Computed values

In experiments on unstrained BaSi2 (orthorhombic BaSi2 type, Pnma), the band gap is 1.3 eV (300 K, indirect). With GW (G0W0 from r2SCAN), we obtain for cubic BaSi₂ (+1.5% strain along [001], no Poisson relaxation) (remark: doubtful) a theoretical band gap of 0.32 eV. With HSE06, we obtain for Z phase (TaCrN) a theoretical band gap of 0.00 eV. Calculations on CaRh₂O₆ in #162 with WC yield a theoretical band gap of 0.00 eV. With HSE06, we obtain for SrPb5Te6 in C2/m (on the lattice of SrCa5Te6) a theoretical band gap of 1.45 eV. Calculations on ordered ZnS₀.₅Se₀.₅ in #5 with LDA yield a theoretical band gap of 1.39 eV. With HSE06, we obtain for SrGaAlS₄ in #125 (keeping the BaGaAlS₄ lattice) a theoretical band gap of 3.91 eV. With LDA+SOC, we obtain for Sc₄Au₃In in #166 (at 3 gigapascals) a theoretical band gap of 0.00 eV. With HSE06+D3, we obtain for Al₂Te₅ in #36 a theoretical band gap of 1.62 eV. When BaRu2As2 (I4/mmm) is measured, the band gap is 0 eV (a metal, no gap). Calculations on ThCr2Si2-type BaRu₂As₂ with HSE06 yield a theoretical band gap of 0.00 eV. Calculations on NbCoPdSi2 in I-4m2 with HSE06 yield a theoretical band gap of 0.00 eV. Calculations on CdCrF₆ in #148 (keeping the ZnCrF₆ lattice) with HSE06 yield a theoretical band gap of 3.16 eV. With BEEF-vdW, we obtain for LiTiPdTl in #216 a theoretical band gap of 0.41 eV. With LDA, we obtain for Ba₃Al₂MoO₉ in #164 (at 6 gigapascals) a theoretical band gap of 1.48 eV. With r2SCAN+D3(BJ)-ATM, we obtain for Cu₂InGaO₄ in #51 a theoretical band gap of 0.87 eV. With r2SCAN-L, we obtain for L10 AuPd in P4/mmm a theoretical band gap of 0.00 eV. With HSE06, we obtain for InGa₂P₃ in #44 a theoretical band gap of 2.17 eV.